First-principles data

wurtzite MgTe (P63mc) was studied in PBEsol+SOC, where its calculated Eg (direct) equals 2.122 eV. Experiment gives it a band gap of 3.49 eV (β, wurtzite, direct).
Within PET-MAD-S 1.6 (machine-learned potential), AlTaO4 (Pbcn) (-0.5% biaxial strain in the (001) plane) is found to have a V/N of 10 Å³/atom. When unstrained AlTaO4 (Pbcn) is measured, the volume is 10.06 Å³/atom (diffraction).
PbSi4Ge5 (R3m) was studied in TPSS, where its density of states within about 0.2 eV of the Fermi energy equals 0.126 states/eV per atom.
Within MACE-MPA-0 (machine-learned potential), As1 In2 N1 (R3m, #160) (+2% uniaxial strain parallel to [0001]) is found to have a V/N of 23 Å³/atom.
Within LDA, NiCu7 (C2/m) (-1.2% biaxial strain in the (001) plane) is found to have a V/N of 11 Å³/atom.
ordered ZnS₀.₅Se₀.₅ (P3m1, #156) (biaxially strained by -1.5% in the (0001) plane) was studied in PBEsol, where its V/N equals 20 Å³/atom.
Ag4C2N3F3 (P-62m) was studied in vdW-DF2 (remark: doubtful: it relaxed to a cell whose proportions differ from the given one's by over 8%), where its density of states within about 0.4 eV of the Fermi energy equals 0.433 states/eV per atom.
ordered CoHg₀.₅Cd₀.₅ (Fm3̄m, #225) was studied in AM05 (remark: not the ground state), where its density of states within about 0.2 eV of the Fermi energy equals 2.170 states/eV per atom, its average Fermi velocity equals 1.240 10⁵ m/s and its max. atomic spin moment ms equals 0.981 μB.
ordered LiCl₀.₇₅Br₀.₂₅ (C2/m, #12) (biaxially strained by -2.4% in the (010) plane) was studied in PBE, where its V/N equals 17 Å³/atom.
Within PBE, Al1 Sb1 is found to have a D_calc of 4.081 g/cm3, an average nearest-neighbor distance of 2.699 Å, an a of 6.232 Å and an average Sb-site bond length (4 nearest neighbors) of 2.699 Å. Measurements on it find a density of 4.26 g/cm³ (300 K) and a = 6.136 Å (zincblende, 298 K).
Within r2SCAN+D3(BJ)-ATM, wurtzite AlN (P63mc) (+2.4% shear strain between [0001] and [1-100]) is found to have a static dielectric constant of 8. In the lab, unstrained AlN (P63mc) shows a static permittivity of 8.8 (at 10 GHz).
Within r2SCAN, Cl6 In1 K3 (Fm3̄m, #225) (P = 1.5 GPa) is found to have a V/N of 30 Å³/atom. Experiment gives Cl6 In1 K3 (P21/c) at ambient pressure a volume of 27.65 Å³/atom (295 K, diffraction).
N2 Ta1 W1 (P6̄m2, #187) was studied in PBEsol, where its V/N equals 10 Å³/atom.
Within PET-OMat-S (machine-learned potential), Ru1 W1 (P4/mmm, #123) is found to have a bulk modulus B of 291 GPa.
Ba1 O6 Pb1 Ru2 (Imm2, #44) was studied in MACE-MPA-0 (machine-learned potential) (remark: without LO-TO splitting), where its highest-frequency Γ mode without LO–TO splitting equals 540 1/cm.
Co1 Si1 (Fm3̄m, #225) was studied in rSCAN, where its density of states within about 0.2 eV of the Fermi energy equals 0.646 states/eV per atom.
O5 W1 Zr1 (Pm, #6) (ε_biax = +2% in the (001) plane, all other strains zero) was studied in r2SCAN, where its average nearest-neighbor distance equals 1.907 Å, its minimum first-shell distance around W equals 1.798 Å and its largest W–ligand distance in the first coordination shell equals 2.166 Å.
Co3 F8 Li2 (R3̄m, #166) was studied in LDA, where its max. atomic spin moment ms equals 2.599 μB.
La1 O6 Ta1 Ti1 (P312, #149) was studied in RPBE (remark: doubtful: it includes the strain energy of another functional's geometry), where its enthalpy of formation equals -3.0 eV per atom.
La1 Mn1 Si2 (Cmcm, #63) (biaxially strained by +3.6% in the (100) plane) was studied in LAK, where its density of states within about 0.2 eV of the Fermi energy equals 0.484 states/eV per atom, its spin polarization P close to the Fermi level equals -22.28 % and its max. atomic spin moment ms equals 3.470 μB. When unstrained La1 Mn1 Si2 (TbFeSi2 type, Cmcm) is measured, the ordered moment is 2.07 μB (for Mn, neutron diffraction).
TiWTe8 (P422) was studied in PET-MAD-S 1.6 (machine-learned potential), where its c44 equals 6.92 GPa, its Poisson's ratio (Voigt–Reuss–Hill average) equals 0.251, its aggregate compressional wave velocity VP equals 2.680 km/s, its polycrystalline transverse sound velocity equals 1.545 km/s and its Debye characteristic temperature from elastic data equals 164.5 K.
Within PBEsol, ordered In₀.₅Ga₀.₅As₀.₇₅Sb₀.₂₅ (R3m, #160) is found to have a V/N of 27 Å³/atom.
Within PBE, Cr1 Nb1 Se4 (Cmmm, #65) (keeping the CrNbS₄ lattice) is found to have a density of states within about 0.2 eV of the Fermi energy of 0.585 states/eV per atom, a spin polarization P close to the Fermi level of 13.72 % and a max. atomic spin moment ms of 1.821 μB.
A freestanding sheet of ordered MoSe₀.₅S₁.₅ (-2.4% uniaxial strain along the shortest lattice vector) was studied in GLLB-SC, where its orientationally averaged effective hole mass (harmonic average) equals 0.610 m_e.
HfO2 (Pca21) (+2% biaxial strain in the (001) plane) was studied in PBE, where its orientationally averaged effective hole mass (harmonic average) equals 1.984 m_e and its avg. in-plane stress (+ = tension) equals 7.349 GPa.
Within PBE, ordered Mg₀.₅Cd₀.₂₅Hg₀.₂₅Te (Cm, #8) (biaxially strained by -1% in the (010) plane) is found to have an orientationally averaged effective hole mass (harmonic average) of 0.261 m_e, a strain-induced change in total energy of 1.330 meV atom⁻¹ and an avg. in-plane stress (+ = tension) of -0.570 GPa.
Within PET-OMat-S (machine-learned potential), CsKBr2 (P-3m1) (-0.75% biaxial strain in the (0001) plane) is found to have a V/N of 43 Å³/atom.
Within mBJ, Mn2 O6 Sn1 Ti1 (R3, #146) is found to have a calculated Eg (direct) of 1.954 eV.
A freestanding sheet of ordered Sn₀.₅Ge₀.₅Se₂ (both in-plane lattice constants changed by -2.4%) was studied in PBE, where its lowest zone-center optical phonon frequency (negative if imaginary) equals 67.72 1/cm.
HfZrO4 (P21/c) (+1.12% shear strain between [001] and [010]) was studied in LDA (remark: doubtful), where its CBM effective mass equals 0.74 m_e.
ordered SnZr₀.₅Ti₀.₅O₃ (Pmm2, #25) (+3% uniaxial deformation along [010], cell otherwise fixed) was studied in r2SCAN (remark: doubtful), where its orientationally averaged effective hole mass (harmonic average) equals 0.550 m_e.
Within optB88-vdW, anti-NiAs-type NbN is found to have a V/N of 11 Å³/atom. In experiments on it, the volume is 10.55 Å³/atom (diffraction).